Computed values

r2SCAN run on SnInCu [I4mm, no. 107], at 3 GPa finished: V/N = 19.8 Å³/atom
PBEsol run on Al2GaInP4 [Pm, no. 6], +1.5% uniaxial strain along [010] finished: V/N = 21.6 Å³/atom
r2SCAN run on ZnHg3CdMgTe6 [P1, no. 1] finished: V/N = 33.9 Å³/atom
PET-MAD-S 1.6 (machine-learned potential) run on B2 GaCo finished: V/N = 11.4 Å³/atom; vs observed: volume 11.92 Å³/atom (diffraction)
PBEsol run on SbS2 [C2/c, no. 15] finished: V/N = 23.2 Å³/atom
SevenNet-l3i5 (machine-learned potential) run on Sc4ZnMgO8 [F-43m, no. 216] finished: V/N = 12.2 Å³/atom
PBEsol run on Ga2CaSrH2F8 [I4/mmm, no. 139], -2% biaxial strain in the (100) plane finished: V/N = 12.9 Å³/atom
PBE run on ordered Ta0.5Nb0.5N [P-6, no. 174], -4.5% uniaxial strain along [0001] finished: V/N = 11.2 Å³/atom
PBE run on Li4GeS3O [Cmc2_1, no. 36] finished: V/N = 16.5 Å³/atom
PBE+D3(BJ) run on TaHfSe2Te2 [Cm, no. 8] finished: V/N = 24.7 Å³/atom
MACE-MPA-0 (machine-learned potential) run on Cu4PtNi2Al [R-3m] finished: V/N = 12.4 Å³/atom
PBE run on SnMgO2 [P3m1, no. 156] finished: V/N = 16.9 Å³/atom
PBE+D3(BJ) run on W3NbSSe7 [P3m1, no. 156], +1% uniaxial strain along [1-100] finished: V/N = 19.9 Å³/atom
SevenNet-0 (machine-learned potential) run on TiSiC2 [P6_3mc, no. 186] finished: V/N = 11.8 Å³/atom
MACE-MPA-0 (machine-learned potential) run on TiCoF6 [Fm-3m, no. 225] (remark: not the ground state) finished: V/N = 15.2 Å³/atom
PBE run on HfTaN2 [P4/mmm] finished: V/N = 11.2 Å³/atom